Calculated properties

Formula & Space group & Case & Method & Remark & Result & measured \\
\hline
Mg$_4$HgPbSe$_4$Te$_2$ & Cm & (010) plane strained biaxially by +1.5% & HSE06 & - & volume 31.1 Å³/atom & - \\
C4H6N6Se3 & C2/c & - & PBE0 & - & theoretical band gap 2.77 eV & - \\
Ba2CuCd4Al3 & P-4m2 & - & LAK & doubtful: it includes the strain energy of another functional's geometry & energy of formation -0.12 eV/atom & - \\
copper zinc germanium sulfide & Pmn2$_1$ & P = 12 GPa & Hartree-Fock & - & theoretical smallest direct gap 9.553 eV & Cu2ZnGeS4 (Pmn21) at ambient pressure: smallest direct gap = 2.38 eV (300 K, electrolyte electroreflectance) \\
Fe$_6$CoNi$_5$ & P2/m & - & PBEsol & - & lattice constant a 6.074 Å; lattice constant b 2.472 Å; lattice constant c 8.604 Å; density 8.838 g/cm³; mean distance to the nearest neighbour 2.469 Å; β of the conventional cell 90.20 ° & - \\
CaCoNiGe$_2$ & I-4m2 & (001) plane strained biaxially by -1% & r2SCAN & - & theoretical band gap 0.00 eV & - \\
Sr$_2$BaBN$_3$ & P4/mmm & - & MACE-MPA-0 (machine-learned potential) & - & elastic constant C11 103.5 GPa; elastic constant C12 28.89 GPa; elastic constant C13 29.14 GPa; elastic constant C33 141.0 GPa; elastic constant C44 -10.24 GPa & - \\
Cd5SSeTe3 & R3m & - & PET-MAD-S 1.6 (machine-learned potential) & - & lowest optical phonon at the zone centre (negative if imaginary) 20.52 cm⁻¹ & - \\
Pb$_6$SSe$_4$Te & P3m1 & (0001) plane strained biaxially by -1.2% & HSE06 & - & lattice constant a 4.325 Å; lattice constant c 21.72 Å; density 8.112 g/cm³; mean distance to the nearest neighbour 3.063 Å; shortest distance from S to its first shell of neighbours 2.999 Å; longest distance from S to its first shell of neighbours 3.008 Å & - \\
Ta$_3$WTi$_2$C$_6$ & P-3m1 & under uniaxial strain of -0.5% in the [11-20] direction & r2SCAN+rVV10 & - & density of states within about 0.4 eV of the Fermi level 0.312 states/eV per atom; energy relative to the unstrained cell 0.402 meV/atom; uniaxial stress, positive in tension -2.610 GPa & - \\
Ti$_5$SnSi$_2$ & I4/mcm & - & SevenNet-0 (machine-learned potential) & - & elastic constant C44 44.28 GPa; Poisson's ratio (Hill average) 0.321; longitudinal speed of sound in a polycrystal 5.826 km/s; transverse speed of sound in a polycrystal 2.993 km/s; elastic Debye temperature 389.3 K & - \\
CaMg5As4 & P-3m1 & -1% biaxial strain in the (0001) plane & r2SCAN & - & theoretical band gap 1.59 eV & - \\
Ti$_2$PdAuGa$_4$ & Amm2 & in the Sc$_2$PdAuGa$_4$ lattice & WC & - & theoretical band gap 0.00 eV & - \\
BaIrIn2 & Cmcm & - & LDA & - & density of states within about 0.2 eV of the Fermi level 0.524 states/eV per atom & - \\
antimony selenide & P-3m1 & - & PBEsol+D3(BJ) & - & shear modulus (Hill average) 23.47 GPa; Young's modulus (Hill average) 61.70 GPa; elastic constant C11 89.33 GPa; elastic constant C12 39.04 GPa; elastic constant C13 39.82 GPa; elastic constant C33 83.01 GPa & - \\
SiBi$_4$Te$_7$ & P-3m1 & (0001) plane strained biaxially by -0.75% & rev-vdW-DF2 & - & energy relative to the unstrained cell 0.768 meV/atom; mean in-plane stress, positive in tension -0.494 GPa & - \\
CePtSi & I41md & at 3 GPa & OFR2 & - & density of states within about 0.2 eV of the Fermi level 1.556 states/eV per atom & - \\
Li2HgGeS3Se & Cm & - & OFR2 & doubtful & hole mass (harmonic mean over directions) 0.580 m_e & - \\
Co$_2$AlSn$_2$ & P-3m1 & (10-10)-plane biaxial strain: +2%, cell clamped out of plane & BLYP & - & density of states within about 0.2 eV of the Fermi level 0.521 states/eV per atom; energy relative to the unstrained cell 7.951 meV/atom; mean in-plane stress, positive in tension 3.557 GPa & - \\
MnPtCoAl & F-43m & - & LDA & - & density of states within about 0.2 eV of the Fermi level 0.358 states/eV per atom; mean Fermi velocity 5.091 10⁵ m/s; spin polarisation near the Fermi level 16.30 %; largest spin moment on one atom 3.211 μB & - \\
4H-silver & P6$_3$/mmc & -3% [0001] uniaxial strain, lateral dimensions fixed & mBEEF & doubtful: the k-mesh, or the interpolation on it, may be too coarse & energy relative to the unstrained cell 7.044 meV/atom; uniaxial stress, positive in tension -4.483 GPa & - \\
CoPd$_2$ & Immm & - & r2SCAN & - & volume 13.9 Å³/atom & - \\
Sn$_2$MoSe$_2$Te$_4$ & P3m1 & - & rVV10 & - & density 6.346 g/cm³; mean distance to the nearest neighbour 2.913 Å; lattice constant a 3.751 Å; lattice constant c 21.50 Å; mean distance from the Sn site to its 6 nearest neighbours 2.974 Å & - \\
HfGe$_3$ & Cmcm & - & r2SCAN & - & density 9.130 g/cm³; mean distance to the nearest neighbour 2.588 Å; lattice constant a 3.844 Å; lattice constant b 19.60 Å; lattice constant c 3.827 Å; mean distance from the Hf site to its 10 nearest neighbours 2.877 Å & - \\
HgTe & F-43m & - & optPBE-vdW & - & volume 37.4 Å³/atom & volume = 33.85 Å³/atom (diffraction) \\
La$_2$Rh$_4$FeP$_3$ & P-4m2 & - & r2SCAN & - & energy of formation -1.07 eV/atom & - \\
KRb5Ag2Br4 & C2/m & - & PET-MAD-S 1.6 (machine-learned potential) & - & energy of formation -1.30 eV/atom & - \\
C$_{10}$H$_{10}$Br$_6$IN$_2$P & C2/m & - & HSE06+D3(BJ) & without LO-TO splitting & top optical phonon 3234 cm-1 & - \\
LaAu$_2$AlO$_4$ & C2/m & - & HSE06 & - & volume 14.9 Å³/atom & - \\
Zr$_4$CrN$_5$ & R-3m & - & PBEsol & - & energy of formation -1.67 eV/atom & - \\
KLaAs & Imm2 & - & PET-OMat-S (machine-learned potential) & - & energy of formation -0.57 eV/atom & - \\
chrysene (C$_{18}$H$_{12}$) & - & - & HISS & - & theoretical smallest direct gap 3.506 eV; hole mass (harmonic mean over directions) 1.811 m_e & optical gap = 3.3 eV (20 K, transmission EELS) \\